First-principles data

Compound; Symmetry; System; Functional; Remark; Result; measured
RbCu2S3; C2/m; -; r2SCANh; -; cell volume per atom 21.8 Å3/atom; -
Li2Cu5Si4O14; P-1; -; r2SCAN+U+rVV10; -; "maximum on-site magnetic moment 0.73 Bohr magnetons; spontaneous magnetization 0.00 T; lowest energy among non-FM spin configurations, referenced to FM -6.3 meV per magnetic atom"; -
pyrochlore Er2V2O7; -; -; r²SCAN; 4f moments left out; "maximum on-site magnetic moment 0.83 Bohr magnetons; spontaneous magnetization 0.19 T; magnitude of the spin polarization at the Fermi level 100 %; lowest energy among non-FM spin configurations, referenced to FM 10 meV per magnetic atom"; -
germanium tetrafluoride; I-43m; -; r2SCAN+rVV10; -; formation energy -2.55 eV/atom; -
YInO3; Pnma; -; HSE06; -; theoretical band gap 4.28 eV; YInO3 (P63cm): band gap 3.8 eV (powder, diffuse reflectance edge)
LiAg3O2; Ibam; -; r²SCAN; -; "r2SCAN full-QHA average linear CTE at 300 K 15.2 ppm/K; fraction of the positive contribution to thermal expansion canceled by modes with negative Grüneisen parameters at 300 K (r2SCAN) 1 %"; -
rock-salt titanium carbide; Fm-3m; along: 1 0 0; PBEsol; -; "ideal tensile strength σ_ideal 37.0 GPa; tensile strain at maximum stress 20 %"; -
NaDyTi2O6(010) surface; Pmn2_1; -; r2SCAN+U; 4f levels left out; VBM depth below vacuum 6.92 eV; -